Computed values

| formula | symmetry | case | method | average volume per atom [Å3/atom] | experimental value |
|---|---|---|---|---|---|
| CuO₂SSi | Pmc2₁ | P = 1 GPa | r2SCAN+D3(BJ) | 13.7 | - |
| Al₄S₄SeTe | Cm | - | PET-MAD-S 1.6+D3(BJ) (machine-learned potential) | 22.3 | - |
| La₂O₅Se | Aem2 | P = 8 GPa | r2SCAN meta-GGA | 15.2 | - |
| Sn | P6̄2m | - | DFT (PBEsol) | 26.3 | Sn (I41/amd): volume 27.05 Å³/atom (diffraction) |
| F₃HSi | Cmc2₁ | - | vdW-DF-cx | 12.9 | - |
| Ir-Ag-Cu compound IrAgCu₃ | Cm | under biaxial strain of +1.2% in the (001) plane | r2SCAN meta-GGA | 13.5 | - |
| ordered Mg₀.₇₅Cd₀.₂₅S | P4̄3m | uniaxial strain ε = -0.75% along [001] | PET-OMAD-S (machine-learned potential) | 23.0 | - |
| AlC₂Hf₂InSc₄ | I4/mmm | - | HISS+SOC | 18.0 | - |
| As₂PS₃Sc₆ | C2/m | - | r2SCAN+SOC | 18.9 | - |
| ordered Hf₀.₅Zr₀.₅Zn | Fm3̄m | - | SOGGA | 17.4 | - |
| At₂Cs₂ORb₂ | I4/mmm | - | PET-MAD-S 1.6+D3(BJ) (machine-learned potential) | 45.6 | - |
| GeMg₂O₄ | Imma | - | HSE06 hybrid DFT | 10.3 | GeMg2O4 (Fd-3m): volume 10.01 Å³/atom (diffraction) |
| Ag2Al2SSe3 | C2 | - | PET-OMAD-S (machine-learned potential) | 23.1 | - |
| Ca3N2 | P-3m1 | - | HSE06 hybrid DFT | 17.2 | - |
| Ca-Al compound CaAl | Cmcm | - | DFT (PBEsol) | 26.1 | - |
| Nb-W-Mo compound NbW₅Mo₂ | I4/mmm | - | DFT (PBEsol) | 15.8 | - |